DFT results

1. In4Se3S (P3m1): HSE06 hybrid DFT computed direct gap Eg,dir 0.997 eV
2. BIn2N3 (P3m1): GW (G₀W₀@PBEsol) computed direct gap Eg,dir 0.890 eV
3. AlBr3, sheet: HSEsol computed direct gap Eg,dir 5.319 eV
4. GeSi5 (P3m1), -2% (0001) biaxial strain: optB86b-vdW computed direct gap Eg,dir 1.056 eV
5. Ga2TeSe (P-6m2), -2.4% biaxial strain in the (0001) plane: PBE+D3(BJ) computed direct gap Eg,dir 0.582 eV [measured: GaTe0.5Se0.5 (alloy, monoclinic, C2/m): band gap = 1.8 eV (nanostructure, photoluminescence)]
6. InGaO3 (R32), +1.5% [0001] uniaxial strain, lateral dimensions fixed: HSE06@PBE computed direct gap Eg,dir 3.233 eV [measured: unstrained InGaO3 (β-Ga2O3 type, C2/m): band gap = 3.3 eV (approximate)]
7. AlB2P2As (Imm2), ε_[010] = -3%, uniaxial: HSE06@PBE (remark: doubtful: the step to a band edge, which was taken from another method's bands, may not hold here) computed direct gap Eg,dir 1.199 eV
8. alpha-MoHg2O4 (C2/c), ε_[001] = +0.8%, uniaxial: HSE06@PBE computed direct gap Eg,dir 2.675 eV